First-principles data

DFT (PBEsol) predicts that the (010) facet of Cd$_{2}$O$_{4}$Sn [Pbam] (10.0 Å film) has an electron affinity of 5.28 eV.
HSE06@PBE gives the (11-20) surface of MgZnO2 [P3m1] (6.5 Å film) an electron affinity of 3.27 eV.
HSE06@PBE predicts that the (100) surface of beta-Ga2O3 [C2/m] (11.9 Å film) has an electron affinity of 4.42 eV. In the lab, it shows an electron affinity of 4 eV (single crystal, (100) face, photoemission spectroscopy).
DFT (PBEsol) gives a sheet of BiInSe2Te [R3m] (2 layers) (remark: doubtful) an electron affinity of 4.91 eV.
PBE+D3 gives a 2D sheet of Se$_{2}$SnZn [R3m] (3 layers) (remark: doubtful) an electron affinity of 6.15 eV.
DFT (PBEsol) gives a (10$\bar{1}$0)-oriented film of O$_{2}$Si (about 7 Å thick, with S for the outermost O) an electron affinity of 5.20 eV.
WC predicts that the (0001) facet of O$_{3}$Rh$_{2}$ [R$\bar{3}$c] (7.0 Å film) has an electron affinity of 4.62 eV.
r2SCAN+D4 gives the (110) facet of CdO [F$\bar{4}$3m] (14.6 Å film) an electron affinity of 5.32 eV.